Simulation summary

formula; symmetry; case; theory; remark; result; observed
InBN2; P-4m2; -; PET-MAD-S 1.6 (machine-learned potential); without LO-TO splitting; top optical phonon 904 cm⁻¹; -
CaPbTi2O6; Pmm2; -; DFT (LDA); doubtful: it includes the strain energy of another functional's geometry; energy of formation -3.03 eV per atom; -
Al2S2Te; I41md; -; DFT-PBEsol; -; "hole mass (harmonic mean over directions) 1.709 m_e; shear modulus (Hill average) 20.05 GPa; Young's modulus (Hill average) 48.51 GPa; elastic constant C11 60.54 GPa; elastic constant C12 9.23 GPa; elastic constant C13 14.98 GPa"; -
Heusler Pd2InMg; -; -; SevenNet-0 (machine-learned potential); -; energy of formation -0.67 eV per atom; -
TaAuPtNi; I-4m2; -; DFT (LDA); doubtful: it includes the strain energy of another functional's geometry; energy of formation -0.33 eV per atom; -
TiZrSeTe3; P3m1; -; rVV10; -; volume 28.9 Å³ per atom; -
Cu7Ag; Fm-3m; -; PBEsol+SOC; -; density of states within about 0.2 eV of the Fermi level 0.316 states/eV per atom; -
BaAu2P4; Fddd; +2% biaxial strain in the (010) plane, other dimensions held; N12; -; "energy relative to the unstrained cell 4.907 meV/atom; mean in-plane stress, positive in tension 1.856 GPa"; -
Pb2HfO4; P42/mbc; -; DFT-r2SCAN; -; mean electron mass 0.51 electron masses; -
Mn3PtN; P-4m2; -; DFT-PBEsol; -; elastic Debye temperature 456.6 K; -
InP (indium(III) phosphide); P42/mnm; -; PBEsol+SOC; -; computed band gap 0.60 eV; InP (zincblende, F-43m): band gap 1.34 eV (298 K, direct)
C (carbon); Fd-3m; ε_[111] = -1.2%, uniaxial; MACE-MPA-0 (machine-learned potential); -; volume 5.7 Å³ per atom; unstrained C (Fd-3m): volume 5.67 Å³/atom (323 K, diffraction)
ScCd2; P6/mmm; using the ScZn2 cell parameters; BEEF-vdW; -; lowest optical phonon at the zone centre (negative if imaginary) -32.56 cm⁻¹; -
Ba2SrMg; P4/mmm; -; HSE12s; -; computed band gap 0.00 eV; -
Cu3VSe3Te; R3m; -; DFT-PBEsol; -; "elastic constant C13 28.19 GPa; elastic constant C33 69.81 GPa; elastic constant C44 26.92 GPa; Poisson's ratio (Hill average) 0.258; longitudinal speed of sound in a polycrystal 3.522 km/s; transverse speed of sound in a polycrystal 2.011 km/s"; -
RbTl2NbSe4; I-42m; at 3 GPa; DFT-PBEsol; -; computed smallest direct gap 1.449 eV; -
Ga2Al2N3P; Cmm2; -; PET-OMat-S (machine-learned potential); -; bulk modulus 136 GPa; -
VPd2Al; Fm-3m; -; AM05; "not the ground state; without LO-TO splitting"; top optical phonon 274 cm⁻¹; -
Ag2AuCu; P4/mmm; -; DFT-HSE06; -; "density of states within about 0.2 eV of the Fermi level 0.219 states/eV per atom; mean Fermi velocity 12.47 10⁵ m/s"; -
P2Te5; C2/m; using the As2Te5 cell parameters; r2SCAN+D3(BJ); without LO-TO splitting; top optical phonon 285 cm⁻¹; -
In2GaPSb2; P3m1; -; DFT-HSE06; doubtful: it includes the strain energy of another functional's geometry; energy of formation -0.23 eV per atom; -
Cu2AlGaTe4; I-4; -; DFT-r2SCAN; -; mean electron mass 0.23 electron masses; -
Sc3CdGa2; P4/mmm; -; GAM; -; computed band gap 0.00 eV; -
TiAg2; I4/mmm; -; AM05; doubtful: it includes the strain energy of another functional's geometry; energy relative to the P4/nmm structure 71.07 meV/atom; -